compound	space group	case	lab value	theory	remark	volume per atom [Å^3/atom]
orthorhombic Cu₂SnS₂Te	Imm2, orthorhombic	-	-	WC	-	22.5
B19 TiPd	Pmma	+0.5% uniaxial strain along [001]	unstrained TiPd (Pm-3m): volume 16.08 Å³/atom (diffraction)	PBEsol	-	15.1
Pt3Al5	Cmmm	-	-	SevenNet-l3i5 (machine-learned potential)	-	14.8
chalcopyrite CdGeAs₂	I4̄2d, tetragonal	-	-	PBEsol	-	25.0
cubic BaSrAgSb	F4̄3m, cubic	-	-	PBEsol	-	32.1
cubic ScNbZn₄	F4̄3m, cubic	-	-	PET-OMat-S (machine-learned potential)	-	16.1
rhombohedral CsUF₆	R3̄, rhombohedral	-	volume 19.58 Å³/atom (diffraction)	r²SCAN	-	19.3
tetragonal Rb₂SrCdAs₂	P4̄m2, tetragonal	-	-	r2SCAN+D4+SOC	-	33.3
Al3Mo2Cu	P4/mmm	-	-	PBEsol	-	14.6
rhombohedral Be₂Zn₅S₅Se₂	R3m, rhombohedral	-	-	PBEsol	-	18.7
monoclinic ordered Ta₀.₂Nb₀.₈Ru	P2/m, monoclinic	7.5 GPa	-	PBEsol	-	15.0
trigonal CsMgIrCl₆	P312, trigonal	-	-	SevenNet-l3i5+D3(BJ) (machine-learned potential)	-	29.1
monoclinic Hf₃SSe₃Te₂	Cm, monoclinic	uniaxial strain ∥ [010]: -2.25%	-	r2SCAN+rVV10	-	26.5
hexagonal Mg₂CoAl	P6₃/mmc, hexagonal	-	-	r²SCAN	-	16.5
monoclinic PtCoGeSi	Pm, monoclinic	-	-	BLYP	-	15.3
CuGa3	Cmmm	-	-	r²SCAN	doubtful: it relaxed to a cell whose proportions differ from the given one's by over 8%	15.8
cubic ordered SrTe₀.₇₅S₀.₂₅	Pm3̄m, cubic	uniaxial strain ∥ [001]: +2%	-	r²SCAN	-	36.0
trigonal Mg₄Hg₂STe₅	P3m1, trigonal	3 GPa	-	r²SCAN	-	24.6
orthorhombic Ir₂PtNi	Cmcm, orthorhombic	-	-	r²SCAN	-	13.7
monoclinic RbAg₂AuS₂	C2/m, monoclinic	ordered C2/m structure with 67% unlike-atom pairs	-	HSE06	-	30.9
trigonal TiWS₂Se₂	P3̄m1, trigonal	+1% (0001) biaxial strain	-	GFN1-xTB (tight binding)	doubtful: it relaxed to a cell whose proportions differ from the given one's by over 8%	17.9
tetragonal CaMgNiGa₂	P4/mmm, tetragonal	1.5 GPa	-	LDA	-	18.6
rhombohedral LiAg₂BiCl₆	R3, rhombohedral	-	-	WC	-	23.4
hexagonal Zr₄GaSiC₂	P6̄m2, hexagonal	-1.2% (101̄0) biaxial strain	-	PET-OMat-S (machine-learned potential)	-	16.4
MgHfTiAg	P4mm	-	-	r²SCAN	-	19.2
Y2Pt2In	P4/mbm	-	-	r²SCAN	-	22.0
Ge5SSe2Te2	R-3m	at 2 GPa	-	SOGGA11	-	21.3
monoclinic LiLa₂RuO₆	C2/m, monoclinic	-2.4% (001) biaxial strain	unstrained LiLa2RuO6 (P21/c): volume 12.20 Å³/atom (diffraction)	SevenNet-l3i5 (machine-learned potential)	-	12.2
tetragonal Sr₂RhFeSi₂	P4̄m2, tetragonal	-	-	SevenNet-0 (machine-learned potential)	doubtful: it relaxed to a cell whose proportions differ from the given one's by over 8%	22.4
Ti4RuFe3	I4/mmm	I4/mmm order with 50% unlike pairs	-	PET-OMat-S (machine-learned potential)	-	13.4
monoclinic Fe₄Pt₃Mn	C2/m, monoclinic	-	-	PET-OMat-S (machine-learned potential)	-	13.0
tetragonal Ag₂Li₂TiS₄	I4̄2m, tetragonal	-	-	PET-OMat-S (machine-learned potential)	-	21.4